Compound & Symmetry & Case & Method & Remark & Result & experiment \\
\hline
hexagonal close-packed Li & - & - & MEAM (force field) & - & VRH shear modulus G 5.31 GPa; Hill-averaged Young's modulus 14.12 GPa; Poisson's ratio (Voigt–Reuss–Hill average) 0.329; polycrystalline longitudinal elastic wave velocity v_l 6.198 km/s; polycrystalline shear wave velocity 3.130 km/s; Debye temperature from elastic constants 377.2 K & Debye temperature 355 K (hcp, calorimetric); Li (Im-3m): longitudinal speed of sound 6030 m/s; Li (bcc, Im-3m): shear modulus 4.3 GPa, Young's modulus 11.7 GPa, Poisson's ratio 0.36; Li (cubic, Im-3m): transverse speed of sound 2.706 km/s (0 K) \\
orthorhombic Fe2Ni3Ru3 & Pmmm & ε_[010] = -2.4%, uniaxial & r²SCAN & - & computed band gap 0.0 eV & - \\
monoclinic Si & C2/m & ε_[100] = +1.2%, uniaxial & GGA-PBEsol & - & average volume per atom 21 A^3/atom & unstrained Si (Fd-3m): volume 20.02 Å³/atom (300 K, diffraction) \\
tetragonal GeO2 & - & starting from orthorhombic Pnnm & GGA-PBEsol & - & average volume per atom 10 A^3/atom & volume 9.20 Å³/atom (diffraction) \\
TiO2 & P6222 & - & GGA-PBE & - & average volume per atom 20 A^3/atom & TiO2 (P42/mnm): volume 10.41 Å³/atom (diffraction) \\
orthorhombic Ga2SSb2SeTe4 & Imm2 & - & GGA-PBE & doubtful & near-Fermi-level density of states (DOS, window half-width ≈ 0.2 eV) 0.350 states/eV per atom & - \\
orthorhombic K2NbO6Ta & Amm2 & - & GW (G0W0@PBE) & - & computed lowest direct bandgap 3.057 eV & - \\
tetragonal GeSe2Sn & P4mm & - & rSCAN & - & computed band gap 0.2 eV & - \\
gamma-AlHO2 & Cmc21 & biaxial ε_∥ = -0.8%, (010) plane & DFT-LDA & - & harmonic average of the effective mass of holes over crystal directions 1.204 m₀; strain energy E_s 1.288 meV/atom; average in-plane normal stress (+ tensile, − compressive) -3.524 GPa & - \\
rhombohedral NiPt2RuSi2 & R-3m & 20 GPa & PET-OMat-S (machine-learned potential) & - & average volume per atom 13 A^3/atom & - \\
trigonal CdSSeZn & P3m1 & +2.4% (0001) biaxial strain, out-of-plane dimension fixed & HSE06@PBE & - & computed band gap 1.9 eV & Cd0.5Zn0.5S0.5Se0.5 (wurtzite, P63mc): band gap 2.45 eV (film, 300 K, optical transmission) \\
tetragonal AlIn5P6 & P-4m2 & 1.5 GPa & HSE06@PBE & - & computed lowest direct bandgap 1.808 eV & - \\
monoclinic GaInP2 & Cm & - & GGA-PBEsol & - & computed lowest direct bandgap 0.934 eV & Ga0.5In0.5P (alloy, F-43m): band gap 1.85 eV (direct) \\
trigonal MoReSSe3 & P3m1 & - & PBE+D3(BJ) & - & magnetic moment 0.0 Bohr magnetons per atom & - \\
monoclinic C4MoTaZr2 & C2/m & biaxial ε_∥ = -3%, (100) plane & GGA-PBE & - & average volume per atom 11 A^3/atom & - \\
orthorhombic Mn2Si3Zr3 & Amm2 & - & GGA-PBE & - & E_form -0.4 eV atom⁻¹ & - \\
tetragonal O2SnSr & P4mm & - & GGA-PBE & - & computed lowest direct bandgap 1.334 eV & - \\
half-Heusler NiSnTi & - & biaxial ε_∥ = +2.25%, (001) plane & rev-vdW-DF2 & - & lowest q = 0 optical phonon frequency ν_opt (minus sign if imaginary) 196.6 1/cm & - \\
tetragonal CuS & P42/mmc & - & MACE-MPA-0 (machine-learned potential) & - & average volume per atom 18 A^3/atom & CuS (P63/mmc): volume 16.96 Å³/atom (295 K, diffraction) \\
willemite-II Si3N4 & I-43d & - & MACE-MPA-0 (machine-learned potential) & - & VRH shear modulus G 152.8 GPa; Hill-averaged Young's modulus 383.1 GPa; second-order elastic constant C11 383.3 GPa; second-order elastic constant C12 197.4 GPa; second-order elastic constant C44 213.2 GPa & Si3N4 (P63/m): shear modulus 122 GPa (ceramic, 298 K, hot-pressed with Y2O3 sintering aid); Si3N4 (phase not stated): Young's modulus 310 GPa (bulk) \\
trigonal MoS2Se2Sn & P3m1 & - & PBE+D3(BJ) & - & near-Fermi-level density of states (DOS, window half-width ≈ 0.2 eV) 0.257 states/eV per atom & - \\
tetragonal C2Co3Fe3Zn2 & P4mm & - & SevenNet-l3i5 (machine-learned potential) & without LO-TO splitting & highest-frequency Γ mode without LO–TO splitting 724 1/cm & - \\
In4S3Se3 & R32 & - & r²SCAN & - & VRH shear modulus G 22.70 GPa; Hill-averaged Young's modulus 61.77 GPa; second-order elastic constant C11 115.1 GPa; second-order elastic constant C12 67.77 GPa; second-order elastic constant C13 48.67 GPa & - \\
TaWN2 & Pmm2 & - & r²SCAN & - & near-Fermi-level density of states (DOS, window half-width ≈ 0.2 eV) 0.383 states/eV per atom; average Fermi velocity 5.147 10⁵ m/s & - \\